orthorhombic LiNO3·H2O (Imm2) / HSE / calculated band gap 5.04 eV
orthorhombic ZrLi2Rb2Te4 (Ibam) / r²SCAN / calculated band gap 2.14 eV
Na2B2O3(OH)2 (P2/c) / an optimally tuned hybrid / calculated band gap 8.68 eV
Cs3Tl3WO6 (R3) / HSE / calculated band gap 3.21 eV
trigonal MgCuNaTe2 (P3m1) / r²SCAN+rVV10 / calculated band gap 1.35 eV
monoclinic La3Ge2Br2Cl (C2/m), no spin / r²SCAN+rVV10 / calculated band gap 0.00 eV
monoclinic bismuth tribromide (C2/m) / HSE06+D3 / calculated band gap 3.43 eV
Th3As4 (I-43d) / HSE / calculated band gap 0.59 eV; vs expt.: band gap 0.43 eV (experimental value quoted from the Gmelin handbook)